First-principles data

Task: estimate the N12 result for Sr3CoN3 in Cmcm, no. 63.
Answer: largest spin moment on one atom 1.119 μB

Measurements on unstrained UAu2 (P6/mmm) find an ordered moment of 1 μB (for U, 2 K, magnetometry and neutron diffraction).
Task: estimate the DFT-LDA result for UAu2 in Cmmm, no. 65 (+2% biaxial strain in the (001) plane) (remark: doubtful: the result may have an error that comes from the set-up or the analysis).
Answer: largest spin moment on one atom 2.081 μB

Q: What does DFT-LDA give for Ca2MnSbO6 in C2/m, no. 12 (+3.6% shear strain between [001] and [010]) (remark: not the ground state)?
A: The largest spin moment on one atom is 3.768 μB.

Q: What does hybrid DFT (HSE06) give for Sr4Hf3RuO12 in P4/mmm, no. 123 (on the lattice of Ba4Hf3RuO12)?
A: The largest spin moment on one atom is 1.663 μB.